Calculated properties

Within MACE-MPA-0 (machine-learned potential), the (100) surface of LaFePtSi2 (I-4m2) (8.2 Å film) is found to have a surface energy of 1.35 J/m2.

In experiments on AlSb (F-43m), the volume is 28.86 Å³/atom (diffraction). Within DFT-PBE, B3 aluminium antimonide is found to have a volume of 30.3 Å³/atom.

Within DFT (LDA), the (010) surface of AlGaAs2 (aluminum gallium arsenide) (Cm) (film 7.9 angstroms in thickness) is found to have a mean distance to the nearest neighbour of 2.410 Å, a distance between the film's outermost nuclei of 6.425 Å and a shortest distance between two atoms of 2.390 Å.

Within DFT-PBE, the (11-20) surface of MgZnO2 (magnesium zinc oxide) (R-3m) (film 4.5 angstroms in thickness) is found to have an electron affinity of 3.76 eV.

The (10-10) surface of NiAs-type vanadium monophosphide (film 13.6 angstroms in thickness) was studied in CHGNet 0.3.0 (machine-learned potential), where its surface energy equals 0.75 J/m2.

Within DFT-PBEsol, TiNiSi2 (Pmmn) is found to have a density of states within about 0.4 eV of the Fermi level of 0.450 states/eV per atom.

Within DFT-PBE, the (111) surface of vacancy-ordered double perovskite cesium hexachlorostannate(IV) (Fm-3m) (film 6.2 angstroms in thickness) is found to have a surface energy of 0.06 J/m2.

Within HSE06@PBE, the (110) surface of Cs2PdPt2Se4 (cesium palladium platinum selenide) (Fmmm) (film 5.7 angstroms in thickness) (remark: doubtful: the cells may differ in a second way, such as a distortion that only some of them made, so their differences needn't come from the stated change) is found to have a calculated band gap of 1.05 eV.

Within DFT-PBE, the (010) surface of Ba3Al2Si2 (barium aluminum silicide) (Immm) (film 10.0 angstroms in thickness) (remark: doubtful: it includes the strain energy of another functional's geometry) is found to have a surface energy of 0.83 J/m2.

Within PBE+D3(BJ), neutral Ge on the Tl site (Ge_Tl) in TlGaGe2Te2 (R3m) (24-atom supercell, referenced to the pure elements) is found to have a defect formation energy of 0.07 eV.

The neutral Ta vacancy (V_Ta) (8-fold site) in Ta2Se (tantalum selenide) (P4/nmm) (24-atom simulation cell, Ta-rich chemical potentials) was studied in r2SCAN+D3(BJ), where its defect formation energy equals 1.03 eV.

Within PBE+D3(BJ), an atomically thin sheet of VPBr (P6_3mc) (3-layer-thick film) is found to have a net moment of 0.14 μB/atom.

Within PET-MAD-S 1.6 (machine-learned potential), W2MoSi3Ge3 (C2) is found to have a shear modulus (Hill average) of 134.2 GPa, a Young's modulus (Hill average) of 322.4 GPa, a highest zone-centre vibration of the computed cell of 365.8 cm⁻¹ and an energy of mixing from W2MoSi6 and W2MoGe6 in the C222 structure of 31.81 meV/atom.

Hg2TeSe (P-4m2) was studied in DFT-PBE (remark: doubtful), where its shear modulus (Hill average) equals 11.41 GPa, its Young's modulus (Hill average) equals 31.07 GPa, its Poisson's ratio (Hill average) equals 0.362, its longitudinal speed of sound in a polycrystal equals 2.671 km/s, its transverse speed of sound in a polycrystal equals 1.243 km/s and its elastic Debye temperature equals 128.4 K.

copper indium selenide (R3m) was studied in DFT (LDA), where its density of states within about 0.4 eV of the Fermi level equals 0.142 states/eV per atom.

In the lab, SrTiO3 (I4/mcm) shows a = 5.51, c = 7.798 Å (tetragonal, below 105 K). In the lab, SrTiO3 (Pm-3m) shows a density of 5.13 g/cm³ (specific gravity). Within DFT (r2SCAN), antiferrodistortive strontium titanium oxide is found to have a lattice constant a of 5.518 Å, a lattice constant c of 7.827 Å, a density of 5.114 g/cm³, a mean distance to the nearest neighbour of 2.099 Å and a mean distance from Ti to its 6 nearest neighbours of 1.956 Å.

An atomically thin sheet of NbMoWS6 (niobium molybdenum tungsten sulfide) (P1) (2-layer-thick film) was studied in PBE+D3(BJ), where its mean distance to the nearest neighbour equals 2.411 Å, its height between the outermost atoms equals 9.024 Å and its mean spacing of the layers equals 5.902 Å.

Within DFT-PBE, the (11-20) surface of In2GaAlN4 (indium gallium aluminum nitride) (P3m1) (film 5.1 angstroms in thickness) is found to have a calculated band gap of 0.58 eV.

The (11-20) surface of Al2PAs (R3m) (film 6.0 angstroms in thickness) was studied in HSEsol, where its calculated band gap equals 0.97 eV.

Within DFT (LDA), an atomically thin sheet of Ga4Te2SeS (Cm) (3-layer-thick film) (remark: doubtful) is found to have an electron affinity of 4.36 eV.

Within DFT-PBE, the (110) surface of nantokite (copper monochloride) (film 7.5 angstroms in thickness) is found to have an ionization energy of 5.44 eV.

Within WC, Nb4W8TaMo (Amm2) (remark: doubtful: it includes the strain energy of another functional's geometry) is found to have an energy of formation of -0.06 eV/atom.

Ta2NbCN2 (P3m1) was studied in DFT-PBE, where its lattice constant a equals 2.985 Å, its lattice constant c equals 8.639 Å, its density equals 12.32 g/cm³, its mean distance to the nearest neighbour equals 2.229 Å and its mean distance from Nb to its 6 nearest neighbours equals 2.256 Å.

Within HSEsol, the (010) surface of Sb2SSeTe (P2_1/m) (film 8.1 angstroms in thickness) is found to have an electron affinity of 3.69 eV.

The (010) surface of MoPt2-type VPt2 (Immm) (film 3.8 angstroms in thickness) was studied in DFT-PBEsol, where its density of states within about 0.2 eV of the Fermi level equals 1.794 states/eV per atom.

A neutral H interstitial in Mg2ZnO3 (P-3m1) (48-atom cell) was studied in DFT (r2SCAN), where its largest shift of a host atom equals 0.415 Å.

Within PBE+D3(BJ), the (010) surface of Ga2AlSbAs2 (Imm2) (18.8 Å film) is found to have an electron affinity of 4.14 eV.

Within DFT (r2SCAN), the (11-20) surface of L11 NiCu (R-3m) (3.7 Å film) is found to have a density of states within about 0.2 eV of the Fermi level of 0.697 states/eV per atom, a spin polarisation near the Fermi level of -47.34 % and a largest spin moment on one atom of 0.769 μB.

Within r2SCAN+D3(BJ), Sn2Pt2SbS7 (Cm) (close pair) (remark: doubtful) is found to have an interaction energy of the pair (negative for attraction) of 0.669 eV.

MgZnTi2O6 (R3) was studied in LDA+U (remark: doubtful: it includes the strain energy of another functional's geometry), where its energy of mixing from ZnTiO3 and MgTiO3 in the R-3 structure equals -2.942 meV/atom.

Neutral Al on the Ta site (Al_Ta) in Ti-Ta-Nb-Al compound TiTa2NbAl12 (Pmmm) (32-atom supercell) was studied in DFT-PBE, where its mean outward shift of the defect site's first shell of neighbours equals 0.022 Å and its largest shift of a host atom equals 0.046 Å.

Within PW91, the (11-20) surface of Ge4Si3C (P3m1) (7.6 Å film) is found to have an electron affinity of 4.40 eV.